DFT results

Mg2NiAg (P4/mmm, No. 123) by PBEsol → phonon-limited resistivity at 300 K 4.9 μΩ cm
RbK2P (Fm-3m, No. 225) by PBEsol+D3(BJ)-ATM → calculated band gap 1.31 eV
ordered Sn0.5Si0.5O2 (Cmmm, No. 65), at 15 GPa by HSE06 → calculated band gap 4.94 eV
Ca4InGa5Si2 (Imm2) by HSE06 → formation energy -0.42 eV/atom
Ag2CdZrS4 (I-42m, No. 121), under biaxial strain of -1.5% in the (100) plane by LDA → calculated band gap 1.12 eV
wurtzite beryllium oxide (P6_3mc, No. 186), at 2 GPa by r²SCAN → calculated smallest direct gap 8.622 eV; vs lab value: BeO (bromellite, P63mc) at ambient pressure: band gap = 10.2 eV
SrSnS2 (R-3m, No. 166), with the lattice vectors of SrPbS2 by HSE06 → calculated band gap 1.95 eV
ordered RbLiS0.5Se0.5 (P4mm, No. 99) by optB88-vdW → calculated band gap 2.58 eV
Ca2SnO4 (calcium orthostannate) (Pbam, No. 55) by PET-MAD-S 1.6 (machine-learned potential) (remark: without LO-TO splitting) → highest zone-center phonon frequency 609 cm-1
ordered Si0.5Ge0.125Sn0.375 (Pmm2, No. 25), at 2 GPa by HSE06 (remark: without LO-TO splitting) → highest zone-center phonon frequency 460 cm-1
zinc-blende CdTe (F-43m), at 3 GPa by AM05 → volume 32.9 Å³/atom; vs lab value: CdTe (F-43m) at ambient pressure: volume = 34.01 Å³/atom (diffraction)
AgBSe2 (I-42d) by HSE06 → calculated band gap 2.66 eV
beta-vanadium(V) oxide (P2_1/m, No. 11), under biaxial strain of -2.4% in the (001) plane by r2SCAN+D3(BJ) → energy relative to the unstrained cell 11.45 meV/atom, mean in-plane stress, positive in tension -6.839 GPa
Pd5ZnP (P4/mmm, No. 123) by PET-OMat-S (machine-learned potential) → lowest optical phonon at the zone centre (negative if imaginary) 74.18 cm⁻¹
In2Ga (C2/m, No. 12), with the lattice vectors of In2Sn by optB86b-vdW (remark: doubtful) → density of states within about 0.2 eV of the Fermi level 0.480 states/eV per atom
SrZrSi2O7 (C2) by PBEsol → mean electron effective mass 2.34 m_e